Task: estimate the LDA result for lithium iron arsenide (P4/nmm) (remark: doubtful).
Answer: DOS near E_F (about ±0.2 eV) 0.619 states/eV per atom

Task: estimate the GFN1-xTB (tight binding) result for Si5C3 (P3m1).
Answer: V/N 13.6 Å3/atom

Q: What does PET-OMat-S (machine-learned potential) give for Al3Cu4 (R-3m)?
A: The formation energy per atom is -0.01 eV atom⁻¹.

Q: What does PW91 give for the (10-10) facet of Al2GaLi3O6 (P31m) (13.9 Å film)?
A: The electron affinity is 4.18 eV.

Task: estimate the MACE-MPA-0 (machine-learned potential) result for the (11-20) facet of layered lithium cobaltate (R-3m) (7.0 Å film).
Answer: E_surf 1.40 J/m2

Task: estimate the r²SCAN result for a neutral Y-on-Nb antisite in fergusonite YNbO4 (C2/c) (24-atom cell, from the pure elements) (remark: doubtful).
Answer: formation enthalpy 3.76 eV

Q: What does LAK give for Al3GeHf8 (P422)?
A: The DOS near E_F (about ±0.4 eV) is 0.677 states/eV per atom.

Task: estimate the GGA-PBE result for a neutral zirconium antisite on the hafnium site (site 3 of 3) in CHf3N3Zr (R3m) (32-atom cell).
Answer: DOS near E_F (about ±0.4 eV) 0.283 states/eV per atom

Q: What does rVV10 give for the (0001) facet of titanium(IV) carbide (P6_3/mmc) (4.3 Å film)?
A: The ionisation energy is 4.61 eV.

Q: What does MS2 give for a freestanding sheet of BiSbSeTe2 (P2/m) (2 layers)?
A: The ionisation energy is 4.94 eV.

Q: What does GGA-PBEsol give for a (111) surface slab of cobalt metal (about 10 Å thick, with Ru for the outermost Co)?
A: The DOS near E_F (about ±0.2 eV) is 1.398 states/eV per atom, the spin polarisation in the vicinity of the Fermi level is -25.31 % and the largest single-site spin moment (m_max) is 1.601 Bohr magnetons.

Task: estimate the GGA-PBEsol result for copper chromium disulfide (R3m).
Answer: V/N 15.7 Å3/atom
In the lab, CuCrS2 (R3m) shows a volume of 16.35 Å³/atom (diffraction).